First-principles data

w-BN; PET-OMAD-S (machine-learned potential); volume: 5.9 A^3/atom; vs expt.: BN (F-43m): volume 5.91 Å³/atom (diffraction)
Al1 Ru2 Ti1 (P4/mmm); DFT-r2SCAN; D(E) averaged from about 0.2 eV below to about 0.2 eV above EF: 0.587 states/eV per atom; average vF: 4.014 10⁵ m/s; orientationally averaged unscreened plasma frequency: 5.123 eV; Drude ħω_p (ab-plane component): 5.397 eV; intraband plasma energy for polarisation parallel to the c axis: 4.528 eV; direction-averaged resistivity scaling figure of merit (ρ0λ): 10.39 10⁻¹⁶ Ω m²